Computed values

crystal & space group & case & theory & result & experiment \\
\hline
orthorhombic ordered Ba$_{0.5}$Ca$_{0.5}$HfO$_{3}$ & #44 & - & WC & calculated E$_{g}$ 4.02 eV & - \\
tetragonal intermetallic Th$_{2}$Pd & #140 & - & DFT (PBEsol) & stiffness matrix element C33 118.6 GPa; stiffness matrix element C44 28.96 GPa; VRH Poisson's ratio 0.382; polycrystalline longitudinal elastic wave velocity v$_{l}$ 3.177 km/s; transverse elastic wave velocity in the polycrystal 1.391 km/s; Debye characteristic temperature from elastic data 158.9 K & - \\
cubic NaH (sodium hydride) & #225 & - & DFT (PBEsol) & average volume per atom 13.7 A^3/atom & volume 14.53 Å³/atom (diffraction) \\
monoclinic GeSSe & #9 & -1% uniaxial strain along [001] & PET-OMAD-S (machine-learned potential) & average volume per atom 25.0 A^3/atom & - \\